DFT results

Calculations on CsRb2NaW2O8 (P-3m1) with r²SCAN yield an atomic volume of 19.1 A^3/atom.
Calculations on the cobalt iodide CoI₆ (I-4, No. 82) with r²SCAN+U yield a crystallographic density D_x of 2.85 g/cm3.
Calculations on the europium platinum arsenide EuPtAs (I4₁md, No. 109) with r²SCAN yield a maximum local moment m_max of 6.74 μ_B, a saturation magnetisation μ_0M_s of 0.00 T, an absolute value of the spin polarization at E_F of 0.0 % and an energetic preference for ferromagnetism over the lowest-lying alternative ordering of 0.0 meV per magnetic atom. Experimentally, it has a saturation moment per atom of 2.333 μB (tetragonal LaPtSi-type, single crystal, in a saturating field, 2 K, isothermal magnetisation).
With r²SCAN+U, with Eu²⁺ and U = 5 eV, we obtain for EuP₂O₃N₂ (C2, No. 5) a lowest-lying empty 4f level position calculated with r2SCAN + Hubbard U of 12.1 eV and a top of the occupied 4f states (r2SCAN+U) of 1.4 eV.
With PBE+U, we obtain for KCrF3 (P3121) an E_f of -2.94 eV atom⁻¹.
With r²SCAN, we obtain for NbPSe3 (R-3) a theoretical min. direct gap of 0.36 eV.
Calculations on vacancy-ordered double perovskite Cs₂PtCl₆ (Fm-3m, No. 225) with HSEsol yield an atomic volume of 29.9 A^3/atom. Measurements on it find a volume of 29.41 Å³/atom (diffraction).
Calculations on the rubidium tantalum sulfide RbTaS₃ (P6₃/mmc, No. 194) with HSEsol yield an E_f of -1.21 eV atom⁻¹.
Calculations on Si₃O₄Br₂Cl₂ (I4₁, No. 80) with the Bethe-Salpeter equation (on r²SCAN's bands) yield a Bethe-Salpeter binding energy E_b of the first singlet exciton of 2.270 eV, a first bright exciton energy above S_1 of 0.000 meV, a splitting between the lowest singlet and the first non-dark singlet of 0.000 meV, a total oscillator strength f_tot of the first bright exciton of 0.20 per nm³, a lowest bright exciton oscillator strength for optimally polarised light of 0.3 per nm³ and an energy of the lowest singlet exciton relative to the lowest triplet of 586.2 meV.
With r²SCAN, we obtain for Sr3Os2Tc2O12 (C2) a total magnetic moment per atom of 0.00 μ_B/atom.
With r²SCAN, we obtain for PbBeO3 (R-3c) a crystallographic density D_x of 7.75 g/cm3, an energy relative to competing phases of 97 meV/atom and a cohesive energy (E_coh) of 4.70 eV atom⁻¹.
With HSE06, we obtain for the potassium sodium aluminum sulfide KNaAl₂S₄ (P2₁, No. 4) a theoretical band gap of 4.63 eV.
Calculations on the nickel molybdenum oxide NiMoO₃ (P-1, No. 2) with r²SCAN+U yield a crystallographic density D_x of 6.25 g/cm3 and an energy relative to competing phases of 86 meV/atom.
Calculations on the strontium ruthenium oxide SrRu₂O₆ (P-31m, No. 162) (transition: Néel) with r²SCAN linear response yield a Néel temperature in the mean-field approximation (linear response) of 820 K, a Weiss temperature from linear-response exchange parameters of -894 K, a spin-wave bandwidth (linear response) of 170 meV and a spin-wave velocity (linear response) of 60.6 km/s.
With GGA-PBE, we obtain for the tantalum rhenium boride Ta₂ReB₂ (P4/mbm, No. 127) an atomic volume of 12.1 A^3/atom.
Calculations on the lead niobium oxide Pb₃Nb₄O₁₃ (R3m, No. 160) with r²SCAN+rVV10 yield a total magnetic moment per atom of 0.00 μ_B/atom.
With r²SCAN+rVV10, we obtain for CsNaP₂S₆ (C2, No. 5) an E_f of -0.77 eV atom⁻¹.
Calculations on Y₂AlO₃Cl₃ (C2/m, No. 12) with r²SCAN+D4 yield an atomic volume of 17.9 A^3/atom.
With r²SCAN, we obtain for alpha-Zn₃(PO₄)₂ (C2/c, No. 15) an E_f of -2.13 eV atom⁻¹. Experiment gives Zn3(PO4)2 (phase not stated) a formation enthalpy of -2.306 eV/atom (298 K).
With r²SCAN, we obtain for AlPO₄ (Cc, No. 9) an E_f of -2.85 eV atom⁻¹. Experiment gives AlPO4 (phase not stated) a formation enthalpy of -1733.8 kJ/mol (single crystal, 298 K).
With HSE06, we obtain for the silver nickel oxide Ag₂NiO₂ (C2/m, No. 12) a theoretical band gap of 0.00 eV. Measurements on it find a band gap of 0 eV (a metal, no gap).
Calculations on YCuS2 (Pnma) with r²SCAN yield an atomic volume of 20.7 A^3/atom. As measured, it has a volume of 21.06 Å³/atom (diffraction).
Calculations on beta-MnO₂ (P4₂/mnm, No. 136) with GGA-PBE yield a crystallographic density D_x of 5.13 g/cm3 and a cohesive energy (E_coh) of 5.06 eV atom⁻¹. As measured, it has a density of 5.06 g/cm³ (pyrolusite, from specific gravity) and a cohesive energy of 4.4716 eV per atom (tetragonal, 0 K).
Calculations on the Eu-Gd-Al compound EuGd₃Al₄ (I4/mmm, No. 139) with GGA-PBE yield a crystallographic density D_x of 6.17 g/cm3, an energy relative to competing phases of 49 meV/atom, a cohesive energy (E_coh) of 3.70 eV atom⁻¹ and a Fermi-level density of states of 0.69 per eV per atom.
With r²SCAN, we obtain for Ag₂ZnSiS₄ (Pc, No. 7) an atomic volume of 20.8 A^3/atom.
With PBE0, we obtain for calcite-type CrBO₃ an E_g^PBE0 of 5.03 eV.
Calculations on the cesium lead fluoride Cs₂PbF₆ (P-62m, No. 189) with HSEsol yield a total magnetic moment per atom of 0.00 μ_B/atom.
With HSE06, we obtain for Cu₂AlBS₄ (I-42m, No. 121) an atomic volume of 16.3 A^3/atom.
Calculations on Li₂MoNF₅ (P-1, No. 2) (transition: Néel) with r²SCAN linear response yield a Weiss temperature from linear-response exchange parameters of -467 K.
With r²SCAN, we obtain for LiMn3O4 (Cmmm) an atomic volume of 9.9 A^3/atom.
With r²SCAN+rVV10, we obtain for K2MnBr6 (P4/mnc) a total magnetic moment per atom of 0.00 μ_B/atom.
Calculations on the Sm-Rh-Au compound Sm₂RhAu (Fm-3m, No. 225) with GGA-PBE (remark: 4f moments left out) yield a total magnetic moment per atom of 0.00 μ_B/atom.